Computed values

[PBE] As1 Ga7 Sb6 [Cm], Sn atom occupying a Sb lattice site (Sn_Sb) (site 3 of 6), 1 out of 18: substitutional energy = 0.7 eV
[MACE-MPA-0 (machine-learned potential)] tetragonal WSi2: volume per atom = 14 A^3/atom; vs measured: volume = 13.48 Å³/atom (diffraction)
[HSE06@PBE] diamond cubic Si(0 0 1) surface [Fd-3m], 4.1 Å film with H-terminated surfaces: theoretical direct band gap = 3.355 eV; vs measured: bulk Si (Fd-3m): smallest direct gap = 3.4 eV (298 K, at Γ)
[r²SCAN+D3(BJ)] tungstenite (WS2) [P63/mmc], two-dimensional crystal, 3-layer-thick film: CBM depth below vacuum = 4.0 eV; vs measured: WS2 (R3m): electron affinity = 3.62 eV (film, 1 layer, inverse photoemission with UPS)
[SCAN] H6 Mg2 Os1(1 1 1) surface [Fm-3m], d_slab = 11.5 Å (remark: doubtful: it includes the strain energy of another functional's geometry): surface energy per unit area = 0.6 J/m²
[PBEsol] 2H-BaCoO3, Sr atom occupying a Ba lattice site (Sr_Ba), dopant: Sr, 25%: electronic density of states near the Fermi level (within about 0.4 eV) = 0.446 states/eV per atom, electron spin polarization in an energy window around E_F = -70.18 %, net spin magnetization integrated over the cell = 4.001 Bohr magnetons, largest local magnetic moment (spin contribution) = 0.778 Bohr magnetons
[LDA] Cu2 S1, (001) surface slab, ~8 Å thick, outermost Cu replaced by Au: ionization potential (IP) = 5.0 eV
[RPBE] InGaNAs [R3m], (11-20) surface, 7.1 Å film: ionization potential (IP) = 4.4 eV